First-principles data

DFT (LDA) predicts that HfTaCSi [R3m, No. 160] has a density of states within about 0.2 eV of the Fermi energy of 0.569 states/eV per atom and a mean Fermi velocity ⟨vF⟩ of 4.481 10⁵ m/s.
DFT-PBE predicts that Ga2NP [P3m1, No. 156] (P3m1 ordered phase, 12% dissimilar pairs) has a density of 4.765 g/cm³, a nearest-neighbor distance averaged over all atoms of 2.112 Å, a unit cell dimension a of 3.567 Å and a lattice constant c of 23.33 Å.
RPBE gives ordered Hf0.4Zr0.6O2 [R-3m, No. 166] (remark: doubtful: it includes the strain energy of another functional's geometry) a formation energy from the elements of -3.3 eV atom⁻¹.
SevenNet-0 (machine-learned potential) predicts that β-elemental tantalum [P42/mnm, No. 136] (biaxial ε∥ = +0.5%, (001) plane) has an elastic strain energy of 0.547 meV atom⁻¹ and an average in-plane stress (tensile positive) of 0.894 GPa.
DFT-PBEsol predicts that LiMgPtSn [F-43m] has a lowest zone-center optical phonon frequency (negative if imaginary) of 120.4 cm^-1.
DFT-PBEsol predicts that Na2TaBiO6 [P4/mmm, No. 123] (-2% [100] uniaxial strain) (remark: doubtful) has a density of states within about 0.2 eV of the Fermi energy of 0.183 states/eV per atom.
hybrid DFT (HSE06) gives HfSSe [P3m1, No. 156] (biaxial ε∥ = +1%, (0001) plane) a calculated minimum direct band gap of 2.405 eV.
HSE06@PBE predicts that MgCd2S3 [I-4m2, No. 119] has a calculated minimum direct band gap of 2.566 eV.
DFT (r2SCAN) gives SbBPAs [R3m, No. 160] a DOS at the Fermi level of 0.156 states/eV per atom and a mean Fermi velocity ⟨vF⟩ of 5.412 10⁵ m/s.
PBE+SOC gives α-titanium [P63/mmc, No. 194] a density of states within about 0.2 eV of the Fermi energy of 1.087 states/eV per atom and a mean Fermi velocity ⟨vF⟩ of 2.713 10⁵ m/s.
DFT-PBE gives Ca2SnPCl3 [P4/mmm, No. 123] a calculated bandgap of 0.0 eV.
DFT-PBEsol gives Pb2FeSe2Te [P3m1, No. 156] a net magnetic moment μ of 0.6 μ_B/atom.
DFT-PBE predicts that TiNbGe4 [F222, No. 22] (at a pressure of 10 GPa) has a cell volume per atom of 15 Å^3/atom.
DFT-PBEsol gives a sheet of ZrVSe2Te2 a net magnetic moment μ of 0.2 μ_B/atom.
DFT-PBEsol gives GeSiCSn [Pmm2, No. 25] a density of states within about 0.2 eV of the Fermi energy of 0.264 states/eV per atom and a mean Fermi velocity ⟨vF⟩ of 8.418 10⁵ m/s.
DFT-PBEsol gives B1 magnesium monoxide (+1% [111] uniaxial strain) a unit cell dimension a of 4.220 Å, a density of 3.563 g/cm³, a nearest-neighbor distance averaged over all atoms of 2.110 Å, a distance from magnesium to the closest atom in its first coordination shell of 2.110 Å, a maximum first-shell bond length around magnesium of 2.110 Å and an average transverse strain of -0.144 %. As measured, unstrained MgO (fcc, Fm-3m) has a = 4.2 Å. As measured, unstrained MgO (magnesia, Fm-3m) has a density of 3.58 g/cm³.
DFT-PBEsol gives ordered Ge0.5Si0.5O2 [Cmmm, No. 65] (keeping the SnSiO4 lattice) (remark: doubtful) a static k value of 25.
SevenNet-l3i5+D3(BJ) (machine-learned potential) predicts that CsRb5Au2Ge8 [Pmm2] (-2.4% biaxial strain in the (001) plane) has a cell volume per atom of 31 Å^3/atom.
DFT-PBEsol predicts that SbNbO4 [P21/c, No. 14] has a shortest Nb nearest-neighbor distance of 1.826 Å.
DFT (LDA) gives antifluorite sodium monoxide (+2.4% [111] uniaxial strain) an elastic strain energy of 1.706 meV atom⁻¹ and an applied uniaxial stress (σ > 0 for tension) of 1.711 GPa.
DFT-PBE predicts that ε-FeSi-type nickel monosilicide has a cell volume per atom of 12 Å^3/atom. Experimentally, NiSi (Pnma) has a volume of 12.10 Å³/atom (diffraction).
DFT-PBE predicts that YGaAl4N6 [Cm, No. 8] has a calculated bandgap of 2.8 eV.
DFT-PBE gives Hf5C2N3 [C2/m] (-4.5% biaxial strain in the (001) plane) a maximum first-shell bond length around carbon of 2.300 Å and a (001) out-of-plane strain of 2.675 %.
GFN1-xTB (tight binding) gives MoSSe [P-6m2] (+2.25% shear strain between [11-20] and [1-100]) (remark: doubtful) a directional harmonic mean hole mass ⟨1/mh*⟩⁻¹ of 1.465 m0.